Compound & Symmetry & Case & Method & Remark & Result & measured \\
\hline
Al$_4$PBiSb$_2$ & No. 121 & - & HSE06 & - & calculated direct band gap 1.230 eV & - \\
RuO$_4$ & No. 15 & - & rev-vdW-DF2 & doubtful & harmonic mean of the directional hole effective masses 4.448 mₑ & - \\
LaAu$_5$ & No. 191 & - & LDA & - & DOS within ~0.2 eV of E$_F$ 0.480 states/eV per atom & - \\
Hf$_2$MoWO$_{10}$ & No. 6 & (001)-plane biaxial strain: +0.5% & PBEsol & - & energy difference ΔE with respect to the unstrained lattice 0.617 meV per atom; mean in-plane normal stress in the tension-positive convention 1.883 GPa & - \\
CrSi$_2$ & No. 70 & applied [010]–[100] shear of +2.25% & TASK & doubtful & calculated band gap 0.18 eV & unstrained CrSi2 (P6222): band gap 0.3 eV (300 K) \\
YScNb$_3$C$_4$ & No. 8 & - & r²SCAN & - & shortest Sc–neighbor distance in the first coordination shell 2.245 Å; longest Sc bond length in the first coordination shell 2.454 Å & - \\
MoCo$_7$ & No. 187 & - & r²SCAN & doubtful & net magnetic moment μ 1.21 μ_B/atom & - \\
Nb$_3$Ru$_2$Mo$_2$ & No. 166 & - & r²SCAN & - & unit-cell edge length a 4.449 Å; lattice parameter c 19.49 Å; crystallographic density D$_x$ 10.03 g cm⁻³; average distance from each atom to its closest neighbor 2.721 Å & - \\
CaLaAgSe$_3$ & No. 11 & - & r²SCAN & - & conduction-band effective mass 0.51 mₑ & - \\
NaNCO & No. 63 & 8 GPa & LDA & - & calculated band gap 4.56 eV & - \\
KNaTlPO4 & I-4 & - & HSE06 & - & average volume per atom 16.3 A^3/atom & - \\
ZnAl2Se4 & R-3m & - & r2SCAN+D3(BJ) & - & harmonic mean of the directional hole effective masses 0.688 mₑ & - \\
Ga3Al2P4As & R3m & - & r²SCAN & - & average volume per atom 20.8 A^3/atom & - \\
Cd$_6$BeS$_3$Te$_4$ & No. 160 & - & HSE06 & - & calculated direct band gap 0.948 eV & - \\
Zr$_6$CuAuAl$_4$ & No. 139 & - & r2SCAN+rVV10 & - & DOS within ~0.4 eV of E$_F$ 0.669 states/eV per atom & - \\
beta-TeO$_3$ & - & uniaxial [0001] strain of -2.4%, laterally clamped & r²SCAN & - & conduction-band effective mass 0.52 mₑ & - \\
Al$_3$Se$_2$S & No. 12 & C2/m configuration & LDA & doubtful: it includes the strain energy of another functional's geometry & energy relative to the Immm ordering 0.621 meV per atom & - \\
thortveitite-type In2Ge2O7 & C2/m & - & HSE06 & - & average volume per atom 13.0 A^3/atom & volume 12.54 Å³/atom (diffraction) \\
Cs$_4$IrS$_4$ & No. 12 & -1.5% axial strain in the [100] direction & PET-OMat-S+D3(BJ) (machine-learned potential) & not the ground state & energy difference ΔE with respect to the unstrained lattice 0.245 meV per atom; stress along the uniaxial loading direction (positive for tension) -0.058 GPa & - \\
Mo$_2$CrTiN$_4$ & No. 164 & - & r2SCAN+rVV10 & - & average volume per atom 9.4 A^3/atom & - \\
Cu$_3$Bi & No. 59 & using the Cu$_3$Sn cell parameters & r²SCAN & - & DOS within ~0.2 eV of E$_F$ 0.262 states/eV per atom & - \\
CaPdS$_2$O & No. 63 & - & r2SCAN+D3(BJ)-ATM & - & ΔH$_f$ -1.11 eV/atom & - \\
CCl$_3$F$_3$Si & No. 12 & 1 GPa & r2SCAN+D3(BJ) & - & average volume per atom 18.9 A^3/atom & CCl3F3Si (C2/m) at ambient pressure: volume 21.24 Å³/atom (diffraction) \\
Cu$_2$Ge$_3$Se$_5$ & No. 166 & - & HSE06 & - & calculated band gap 0.00 eV & - \\
BaTiP2 & R-3m & - & HSE06 & - & stiffness matrix element C33 157.7 GPa; stiffness matrix element C44 60.20 GPa; ν (Hill average) 0.262; longitudinal wave velocity of the polycrystalline aggregate 5.401 km/s; polycrystalline transverse sound velocity 3.067 km/s; elastic Debye temperature θ$_D$ 359.7 K & - \\
In3Ga4AlAs8 & Pm & - & PET-OMAD-S (machine-learned potential) & - & average volume per atom 24.8 A^3/atom & - \\
Re4Se3Te5 & Cm & - & LDA & - & DOS within ~0.4 eV of E$_F$ 0.352 states/eV per atom & - \\
Mn4Co2PbSi & P-4m2 & - & PBEsol & doubtful & calculated band gap 0.00 eV & - \\
TaPd$_8$ & No. 139 & - & HSE06 & - & frequency of the lowest Γ-point optical mode (negative values denote imaginary frequencies) 91.13 cm^-1 & - \\
IrF$_4$ & No. 43 & (100) in-plane biaxial strain of +1%, no out-of-plane cell relaxation & HSE06 & - & calculated band gap 1.78 eV & - \\
Fe$_6$In$_2$SnPb$_3$ & No. 44 & - & r2SCAN+rVV10 & not the ground state & net magnetic moment μ 1.23 μ_B/atom & - \\
CHN5O3 & Cc & -0.8% uniaxial strain along [001] & r2SCAN+rVV10 & doubtful & conduction-band effective mass 7.45 mₑ & - \\